Formula & Space group & Theory & Cell volume per atom [Å^3/atom] & observed \\
\hline
AuAg2Sn & I-4m2 & r2SCAN+rVV10 & 19 & - \\
cubic ordered K$_{0.25}$Na$_{0.75}$NbO$_{3}$ & Im-3m, #229 & DFT-HSE06 & 12 & - \\
BaO2 & Immm & SevenNet-l3i5 (machine-learned potential) & 19 & BaO2 (I4/mmm): volume 16.52 Å³/atom (diffraction) \\
orthorhombic MoPt$_{2}$ & Cmmm, #65 & PET-OMat-S (machine-learned potential) & 16 & MoPt2 (Immm): volume 15.06 Å³/atom (diffraction) \\